Computed values

compound & space group & experiment & theory & remark & result \\
\hline
K$_{8}$SeS$_{3}$ & Pm$\bar{3}$m & - & PBE & - & modulus of rigidity (Hill average) 9.32 GPa; modulus of elasticity (Hill average) 23.79 GPa; maximum zone-centre vibrational frequency of the computational cell 169.6 cm-1; E$_{mix}$ (ref. K$_{2}$Se and K$_{2}$S, both Fm$\bar{3}$m) 2.396 meV atom⁻¹; Poisson's ratio (Voigt–Reuss–Hill average) 0.276; aggregate compressional wave velocity V$_{P}$ 3.991 km s⁻¹ \\
spinel zinc indate & - & - & AM05 & - & modulus of rigidity (Hill average) 57.97 GPa; modulus of elasticity (Hill average) 153.6 GPa; elastic tensor component C$_{11}$ 204.3 GPa; elastic tensor component C$_{12}$ 116.6 GPa; elastic tensor component C$_{44}$ 69.89 GPa; Poisson's ratio (Voigt–Reuss–Hill average) 0.325 \\
VNiSi & F-43m & - & MACE-MPA-0 (machine-learned potential) & - & modulus of rigidity (Hill average) 61.03 GPa; modulus of elasticity (Hill average) 163.3 GPa; elastic tensor component C$_{11}$ 228.8 GPa; elastic tensor component C$_{12}$ 136.9 GPa; elastic tensor component C$_{44}$ 73.82 GPa; Poisson's ratio (Voigt–Reuss–Hill average) 0.338 \\
PbGeC$_{2}$ & P3m1 & - & PET-MAD-S 1.6+D3(BJ) (machine-learned potential) & - & modulus of rigidity (Hill average) 80.87 GPa; modulus of elasticity (Hill average) 198.4 GPa; elastic tensor component C$_{11}$ 238.3 GPa; elastic tensor component C$_{12}$ 67.77 GPa; elastic tensor component C$_{13}$ 48.43 GPa; elastic tensor component C$_{33}$ 285.4 GPa \\
In$_{4}$AlP$_{3}$Sb$_{2}$ & R3m & - & PET-MAD-S 1.6+D3(BJ) (machine-learned potential) & - & modulus of rigidity (Hill average) 25.88 GPa; modulus of elasticity (Hill average) 67.56 GPa; elastic tensor component C$_{11}$ 96.82 GPa; elastic tensor component C$_{12}$ 40.05 GPa; elastic tensor component C$_{13}$ 34.40 GPa; elastic tensor component C$_{33}$ 109.7 GPa \\
CdHgSSe & P3m1 & - & PET-MAD-S 1.6 (machine-learned potential) & - & modulus of rigidity (Hill average) 14.63 GPa; modulus of elasticity (Hill average) 40.14 GPa; elastic tensor component C$_{11}$ 73.08 GPa; elastic tensor component C$_{12}$ 44.81 GPa; elastic tensor component C$_{13}$ 37.70 GPa; elastic tensor component C$_{33}$ 83.29 GPa \\
B$_{6}$AlInP$_{4}$As$_{4}$ & P1 & - & PET-MAD-S 1.6 (machine-learned potential) & - & modulus of rigidity (Hill average) 82.08 GPa; modulus of elasticity (Hill average) 199.6 GPa; maximum zone-centre vibrational frequency of the computational cell 724.8 cm-1; E$_{mix}$ (ref. B$_{3}$AlP$_{2}$As$_{2}$ and B$_{3}$InP$_{2}$As$_{2}$, both Cm) 4.554 meV atom⁻¹ \\
Hf$_{3}$TiC$_{4}$ & Cmmm & - & PET-OMAD-S (machine-learned potential) & - & modulus of rigidity (Hill average) 161.5 GPa; modulus of elasticity (Hill average) 393.8 GPa \\
wurtzite InN & P63mc & C12 104 GPa (298 K); InN (P63mc): C11 225 GPa (film, grazing-incidence inelastic x-ray scattering), C13 108 GPa (film, grazing-incidence inelastic x-ray scattering), C33 265 GPa (film, grazing-incidence inelastic x-ray scattering) & PBE & doubtful & modulus of rigidity (Hill average) 50.90 GPa; modulus of elasticity (Hill average) 134.0 GPa; elastic tensor component C$_{11}$ 196.3 GPa; elastic tensor component C$_{12}$ 95.57 GPa; elastic tensor component C$_{13}$ 76.55 GPa; elastic tensor component C$_{33}$ 206.0 GPa \\
Al$_{3}$BiO$_{6}$ & R3 & - & MACE-MPA-0 (machine-learned potential) & - & modulus of rigidity (Hill average) 83.54 GPa; modulus of elasticity (Hill average) 215.5 GPa; elastic tensor component C$_{11}$ 320.0 GPa; elastic tensor component C$_{12}$ 132.9 GPa; elastic tensor component C$_{13}$ 84.98 GPa; elastic tensor component C$_{33}$ 298.8 GPa \\
MoSi$_{2}$C$_{3}$ & Imm2 & - & PET-OMat-S (machine-learned potential) & - & modulus of rigidity (Hill average) 75.96 GPa; modulus of elasticity (Hill average) 202.1 GPa; Poisson's ratio (Voigt–Reuss–Hill average) 0.330; aggregate compressional wave velocity V$_{P}$ 8.071 km s⁻¹; polycrystalline shear wave velocity 4.064 km s⁻¹; Debye temperature (elastic) 604.2 K \\
Al$_{2}$Ga$_{4}$P$_{3}$As$_{3}$ & P1 & - & GFN1-xTB (tight binding) & - & modulus of rigidity (Hill average) 31.72 GPa; modulus of elasticity (Hill average) 80.84 GPa; maximum zone-centre vibrational frequency of the computational cell 386.3 cm-1; Poisson's ratio (Voigt–Reuss–Hill average) 0.274; Vickers hardness H$_{V}$ from an empirical formula 4.790 GPa; aggregate compressional wave velocity V$_{P}$ 5.055 km s⁻¹ \\
HfZrBr$_{2}$Cl$_{6}$ & P1 & - & PET-OMAD-S+D3(BJ) (machine-learned potential) & - & modulus of rigidity (Hill average) 7.89 GPa; modulus of elasticity (Hill average) 19.89 GPa; maximum zone-centre vibrational frequency of the computational cell 392.4 cm-1; E$_{mix}$ (ref. HfZrCl$_{8}$ and HfZrBr$_{8}$, both P2) 1.021 meV atom⁻¹ \\
CeOS & P3m1 & - & PBE+D3(BJ) & - & modulus of rigidity (Hill average) 23.35 GPa; modulus of elasticity (Hill average) 62.24 GPa; elastic tensor component C$_{11}$ 154.3 GPa; elastic tensor component C$_{12}$ 59.54 GPa; elastic tensor component C$_{13}$ 36.83 GPa \\
CoNiGeSi & Pmc2$_{1}$ & - & SevenNet-l3i5 (machine-learned potential) & - & modulus of rigidity (Hill average) 43.89 GPa; modulus of elasticity (Hill average) 121.1 GPa \\
In$_{2}$AlPAs$_{2}$ & Cm & - & MACE-MPA-0 (machine-learned potential) & - & modulus of rigidity (Hill average) 27.48 GPa; modulus of elasticity (Hill average) 72.45 GPa; Poisson's ratio (Voigt–Reuss–Hill average) 0.318; Vickers hardness H$_{V}$ from an empirical formula 4.149 GPa; aggregate compressional wave velocity V$_{P}$ 4.734 km s⁻¹; polycrystalline shear wave velocity 2.444 km s⁻¹ \\
Sn$_{2}$SiGeO$_{8}$ & Immm & - & MACE-MPA-0 (machine-learned potential) & - & modulus of rigidity (Hill average) 113.0 GPa; modulus of elasticity (Hill average) 286.3 GPa; maximum zone-centre vibrational frequency of the computational cell 777.2 cm-1; E$_{mix}$ (ref. SnGeO$_{4}$ and SnSiO$_{4}$, both Cmmm) 2.440 meV atom⁻¹ \\
LaTaN$_{2}$F$_{2}$ & Cmc2$_{1}$ & - & SevenNet-l3i5 (machine-learned potential) & - & modulus of rigidity (Hill average) 32.52 GPa; modulus of elasticity (Hill average) 85.22 GPa; Poisson's ratio (Voigt–Reuss–Hill average) 0.310; aggregate compressional wave velocity V$_{P}$ 4.082 km s⁻¹; polycrystalline shear wave velocity 2.141 km s⁻¹; Debye temperature (elastic) 288.7 K \\
SnSiGe$_{4}$C$_{6}$ & Cm & - & PET-OMAD-S (machine-learned potential) & - & modulus of rigidity (Hill average) 128.6 GPa; modulus of elasticity (Hill average) 309.0 GPa; maximum zone-centre vibrational frequency of the computational cell 778.8 cm-1; E$_{mix}$ (ref. SnSi$_{5}$C$_{6}$ and SnGe$_{5}$C$_{6}$, both Cm) 12.48 meV atom⁻¹; Poisson's ratio (Voigt–Reuss–Hill average) 0.201; Vickers hardness H$_{V}$ from an empirical formula 19.42 GPa \\
ScInAl$_{4}$N$_{6}$ & Cm & - & PET-OMat-S+D3(BJ) (machine-learned potential) & - & modulus of rigidity (Hill average) 91.72 GPa; modulus of elasticity (Hill average) 234.5 GPa \\
SiCO$_{4}$ & P1 & - & MACE-MPA-0 (machine-learned potential) & - & modulus of rigidity (Hill average) 36.27 GPa; modulus of elasticity (Hill average) 90.87 GPa \\
In$_{2}$AlGaO$_{6}$ & R3 & - & SevenNet-0 (machine-learned potential) & - & modulus of rigidity (Hill average) 68.47 GPa; modulus of elasticity (Hill average) 181.8 GPa; maximum zone-centre vibrational frequency of the computational cell 622.1 cm-1; E$_{mix}$ (ref. InAlO$_{3}$ and InGaO$_{3}$, both R32) -2.058 meV atom⁻¹; Poisson's ratio (Voigt–Reuss–Hill average) 0.328; aggregate compressional wave velocity V$_{P}$ 6.553 km s⁻¹ \\
GeSiO$_{4}$ & P2$_{1}$/c & - & PBE & - & modulus of rigidity (Hill average) 156.7 GPa; modulus of elasticity (Hill average) 384.2 GPa \\
RhCuAl$_{2}$ & C2/m & - & PET-MAD-S 1.6 (machine-learned potential) & - & modulus of rigidity (Hill average) 51.86 GPa; modulus of elasticity (Hill average) 138.0 GPa; Poisson's ratio (Voigt–Reuss–Hill average) 0.330; aggregate compressional wave velocity V$_{P}$ 5.510 km s⁻¹; polycrystalline shear wave velocity 2.773 km s⁻¹; Debye temperature (elastic) 388.2 K \\
Bi$_{4}$Te$_{3}$Se$_{3}$ & R$\bar{3}$m & - & LDA & - & modulus of rigidity (Hill average) 26.46 GPa; modulus of elasticity (Hill average) 66.96 GPa; elastic tensor component C$_{11}$ 91.34 GPa; elastic tensor component C$_{12}$ 26.14 GPa; elastic tensor component C$_{13}$ 35.03 GPa; elastic tensor component C$_{33}$ 58.93 GPa \\
Sn$_{3}$Si$_{5}$ & Amm2 & - & PET-OMat-S (machine-learned potential) & - & modulus of rigidity (Hill average) 34.25 GPa; modulus of elasticity (Hill average) 86.09 GPa; Poisson's ratio (Voigt–Reuss–Hill average) 0.257; Vickers hardness H$_{V}$ from an empirical formula 5.172 GPa; aggregate compressional wave velocity V$_{P}$ 5.106 km s⁻¹; polycrystalline shear wave velocity 2.921 km s⁻¹ \\
HfZrTi$_{2}$Ge$_{2}$Si$_{6}$ & C2 & - & PET-OMat-S (machine-learned potential) & - & modulus of rigidity (Hill average) 87.30 GPa; modulus of elasticity (Hill average) 212.2 GPa; maximum zone-centre vibrational frequency of the computational cell 373.1 cm-1; E$_{mix}$ (ref. HfTiGeSi$_{3}$ and ZrTiGeSi$_{3}$, both C2) -0.218 meV atom⁻¹; Poisson's ratio (Voigt–Reuss–Hill average) 0.215; aggregate compressional wave velocity V$_{P}$ 6.374 km s⁻¹ \\
Pt$_{4}$Bi$_{3}$Sb$_{5}$ & R3 & - & PET-OMat-S (machine-learned potential) & - & modulus of rigidity (Hill average) 38.53 GPa; modulus of elasticity (Hill average) 101.4 GPa; maximum zone-centre vibrational frequency of the computational cell 168.4 cm-1; E$_{mix}$ (ref. PtBi$_{2}$ and PtSb$_{2}$, both Pa$\bar{3}$) 9.885 meV atom⁻¹; Poisson's ratio (Voigt–Reuss–Hill average) 0.315; aggregate compressional wave velocity V$_{P}$ 3.547 km s⁻¹ \\
β-tin(IV) nitride & - & Sn3N4 (γ, spinel, Fd-3m): shear modulus 64 GPa (nanoindentation) & r2SCAN & - & modulus of rigidity (Hill average) 38.39 GPa; modulus of elasticity (Hill average) 104.5 GPa; elastic tensor component C$_{11}$ 165.6 GPa; elastic tensor component C$_{12}$ 113.1 GPa; elastic tensor component C$_{13}$ 78.05 GPa; elastic tensor component C$_{33}$ 274.4 GPa \\
Al$_{4}$SbAs$_{3}$ & P$\bar{4}$3m & - & MACE-MPA-0 (machine-learned potential) & - & modulus of rigidity (Hill average) 30.44 GPa; modulus of elasticity (Hill average) 79.80 GPa; maximum zone-centre vibrational frequency of the computational cell 328.0 cm-1; E$_{mix}$ (ref. AlAs and AlSb, both F$\bar{4}$3m) 27.98 meV atom⁻¹; Poisson's ratio (Voigt–Reuss–Hill average) 0.311; Vickers hardness H$_{V}$ from an empirical formula 4.596 GPa \\
Hf$_{2}$Ti$_{2}$VN$_{5}$ & I4mm & - & SevenNet-0 (machine-learned potential) & - & modulus of rigidity (Hill average) 101.6 GPa; modulus of elasticity (Hill average) 271.1 GPa; elastic tensor component C$_{11}$ 432.9 GPa; elastic tensor component C$_{12}$ 293.1 GPa; elastic tensor component C$_{13}$ 137.6 GPa; elastic tensor component C$_{33}$ 466.1 GPa \\
Cu$_{3}$Ni$_{5}$ & I4/mmm & - & PBE & - & modulus of rigidity (Hill average) 68.44 GPa; modulus of elasticity (Hill average) 181.3 GPa; elastic tensor component C$_{11}$ 291.0 GPa; elastic tensor component C$_{12}$ 77.20 GPa; elastic tensor component C$_{13}$ 147.7 GPa; elastic tensor component C$_{33}$ 222.8 GPa \\